Simulation summary

| Crystal | Symmetry | Functional | Result | observed |
|---|---|---|---|---|
| ordered HfSe$_{1.5}$S$_{0.5}$ | Pmn2$_{1}$, orthorhombic | r2SCAN+rVV10 | theoretical direct band gap with SOC 0.83 eV | HfSe1.5S0.5 (alloy, P-3m1): band gap = 1.35 eV (300 K, optical absorption edge) |
| SmCoSi | P4/nmm, tetragonal | r2SCAN | L* (CIELAB colour) 74; a* value -4; yellowness (b*) 9; C* 10 | - |
| RbNa$_{2}$PuI$_{6}$ | R3, rhombohedral | r2SCAN+rVV10 | J$_{s}$ 0.14 T | - |
| Mg3Ni2Ge3 | Cmcm | r2SCAN | EFG tensor eigenvalue V$_{zz}$ for Ni 2.07 ×10²¹ V/m²; η of the EFG at Ni 0.40; modulus of the nickel nuclear quadrupole coupling e²Qq/h 8.11 MHz; frequency of the uppermost Ni NQR line 4.16 MHz | - |
| NH$_{4}$Zn$_{4}$(NH$_{3}$)(PO$_{4}$)$_{3}$ | P$\bar{1}$, triclinic | r2SCAN shifted to the HSE06 gap | threshold energy for direct absorption of 1 per micrometer 6.61 eV; theoretical onset–gap separation (E$_{onset}$ − E$_{gap}$) 0.82 eV; threshold energy for direct absorption of 10 per micrometer 7.36 eV; linear absorption coefficient (direct transitions, 589 nm) 0.00 per μm; ideal solar cell efficiency for a 0.5 μm thick absorber with direct absorption only 0.0 % | - |
| KDySiS4 | P21 | r2SCAN | volume per atom 25 A^3/atom | - |
| TiPdAu$_{6}$ | C2/m, monoclinic | r2SCAN | elastic stiffness C46 14.4 GPa | - |
| Na$_{2}$Sc$_{2}$NpSe$_{6}$ | C2/m, monoclinic | r2SCAN+rVV10 | average Bader volume of Na 9.5 Å^3; average Bader volume of Sc 10.8 Å^3; average Bader volume of Np 19.8 Å^3; average Bader volume of Se 36.4 Å^3 | - |
| BaInSn | P-6m2 | r2SCAN | ε$_{2}$^inter(3 eV) 13; ε$_{2}$^inter(5 eV) 6.3 | - |
| ScAu$_{3}$Al$_{7}$ | R$\bar{3}$c, rhombohedral | r2SCAN | volume per atom 17 A^3/atom | - |
| RbMnSe$_{2}$ | I$\bar{4}$m2, tetragonal | r2SCAN+rVV10 | spectral width of the indefinite-permittivity range 0.00 eV; ⟨ε$_{2}$^inter⟩ (800–2500 nm) 4.7 | - |
| Mo4SnGeC2 | P-6m2 | r2SCAN | average Bader volume of Mo 13.6 Å^3; average Bader volume of Sn 21.5 Å^3; average Bader volume of Ge 17.1 Å^3; average Bader volume of C 9.6 Å^3 | - |